Simulation summary

tetragonal MnKAs [P4/nmm] by r2SCAN meta-GGA → volume 25 Å³ per atom
nitratine (NaNO3) [R-3c] by HSE06 hybrid DFT → bulk modulus in HSE06 28 GPa, shear modulus in HSE06 14 GPa, Young's modulus in HSE06 36 GPa [measured: bulk modulus = 26.7 GPa, shear modulus = 12 GPa (nitratine, single crystal, 298 K, isotropic average)]
monoclinic Al(OH)3 (aluminum hydroxide) [Cc] by r²SCAN+D4 → volume 7 Å³ per atom [measured: Al(OH)3 (P21/c): volume = 7.39 Å³/atom (diffraction)]
orthorhombic AlMgY [Imma] by r2SCAN meta-GGA → shear modulus 43 GPa, Young's modulus 105 GPa